When Nb2AsP (Cm) (+3% uniaxial strain along [001], other dimensions held) is calculated with PBEsol, the density of electronic states g(E) within roughly 0.4 eV on either side of the Fermi level is 0.287 states/eV per atom, the E(ε) − E(0) is 13.29 meV per atom and the uniaxial tensile stress (negative in compression) is 8.788 GPa.

When Na2LiWO3H3 (R3) is calculated with HLE16, the theoretical minimum direct band gap is 3.620 eV.

We ran r2SCAN+D3(BJ) on triclinic PdO2F5 (No. 1) ([001] axis strained uniaxially by +2.4%) and found that its density of electronic states g(E) within roughly 0.2 eV on either side of the Fermi level is 0.706 states/eV per atom, its E(ε) − E(0) is 0.622 meV per atom and its uniaxial tensile stress (negative in compression) is 0.708 GPa.

We ran HSE06 on trigonal AlSiO3 (No. 162) (+1% isotropic strain within the (0001) plane) and found that its theoretical minimum direct band gap is 6.980 eV, its direction-averaged hole mass m_h (harmonic mean) is 0.791 m₀, its E(ε) − E(0) is 2.732 meV per atom and its average of the two in-plane principal stresses (tension taken as positive) is 4.287 GPa.

When rock-salt sodium chloride (No. 225) (+2.25% isotropic strain within the (110) plane) is calculated with PBEsol (remark: without LO-TO splitting), the highest phonon wavenumber at q = 0 (without LO–TO splitting) is 165 cm^-1. As measured, NaCl (Fm-3m) has a highest zone-centre phonon of 164 cm⁻¹ (film, far-infrared transmission).

When ZnSe (P63/mmc) is calculated with MS2 (remark: doubtful: it includes the strain energy of another functional's geometry), the heat of formation is -0.4 eV atom⁻¹. In the lab, ZnSe (F-43m) shows a formation enthalpy of -163 kJ/mol, or -0.8447 eV/atom (298 K).

We ran SevenNet-0 (machine-learned potential) on orthorhombic VNi intermetallic (No. 38) and found that its min. optical phonon freq. at Γ (imag. as negative) is 17.24 cm^-1.

When orthorhombic TiV2Ga3 intermetallic (No. 65) is calculated with r2SCAN+D3(BJ), the heat of formation is -0.4 eV atom⁻¹.